DFT results

Cu1 Ho3 Se7 Si1(10-11) surface (space group P6_3) was studied in r2SCAN, where its specific surface energy equals 0.61 J m⁻².
Within HSE06, hollandite BaTi6O12 (space group I4/m) is found to have a volume of 12.1 Å3/atom.
Within DD-r2SCANH with spin-orbit coupling, As1 Se2 (space group C2/m) is found to have a difference between the lowest direct and fundamental band gaps (E_dir − Eg) in DD-r2SCANH of 0.13 eV.
In1 N1 (space group P4/nmm) was studied in r2SCAN+rVV10, where its ΔEf equals 0.48 eV per atom. Measurements on In1 N1 (P63mc) find a formation enthalpy of -4.2 kcal/mol (298 K).
Within r2SCAN, Na2Sn3O7 (space group P-1) is found to have a magnetic moment of 0.00 μB per atom.
Cu3AsS4 (space group Pmn21) was studied in r2SCANh, where its theoretical Eg^dir equals 0.97 eV, its ρ_calc equals 4.52 g/cm^3 and its energy relative to competing phases equals -6 meV/atom. When it is measured, the smallest direct gap is 1.44 eV (optical and photocurrent spectra) and the density is 4.5 g/cm³ (enargite, specific gravity).
Within PBEsol, Ca1 Fe2 Ni3 (space group P6/mmm) is found to have a shear elastic modulus of 71 GPa and a Young's modulus E of 182 GPa.
In2 Se5 (space group C2) was studied in r2SCAN+rVV10, where its volume equals 28.2 Å3/atom.